Calculated properties

compound, symmetry, functional, result, measured
Ra4S3Se, Cmmm, r²SCAN+rVV10, minimum Ra–S interatomic distance 3.28 Å; minimum Ra–Se interatomic distance 3.36 Å, -
Nb2W, I4/mmm, DFT (r2SCAN), mean atomic volume 17.2 Å³/atom, -
AsPd2Pt, Cmcm, DFT (r2SCAN), Fermi-level density of states g(EF) in the presence of SOC 0.37 per eV per atom, -
B2 CdTb, -, DFT (r2SCAN), dip position in the reflection spectrum 400 nm; reflectance at the dip minimum 43 %, -
CaF2-type NiSi2, -, DFT (r2SCAN), ε2^inter(3 eV) 30; ε2^inter(5 eV) 13, -
Nb6OsPt, Pm-3, DFT (r2SCAN), 400–700 nm absorption cross section per volume of a sphere in water in the small-particle limit 9.8 μm²/μm³; 700–1350 nm absorption cross section per volume of a sphere in water in the small-particle limit 2.7 μm²/μm³, -
CsMnP, P4/nmm, r²SCAN+rVV10, mean atomic volume 26.3 Å³/atom, volume 26.67 Å³/atom (diffraction)
Sc4NiRu2Sn, R-3m, DFT (r2SCAN), dip position in the reflection spectrum 560 nm; reflectance at the dip minimum 37 %, -
Co3CuMg2, R-3m, DFT (r2SCAN), NN Co–Co separation 2.38 Å; minimum Co–Cu interatomic distance 2.48 Å; minimum Mg–Cu interatomic distance 2.80 Å, -
TaMn4Zn, F-43m, DFT (r2SCAN), density of electronic states at εF 0.53 per eV per atom, -
F6Mn2Na4O7P2, P2/c, r²SCAN+U, EFG tensor eigenvalue Vzz for P 5.61 ×10²¹ V/m²; EFG asymmetry parameter η at the P site 0.53, -
Ca7N6Ru, Pbcn, DFT (r2SCAN), mean atomic volume 16.0 Å³/atom, -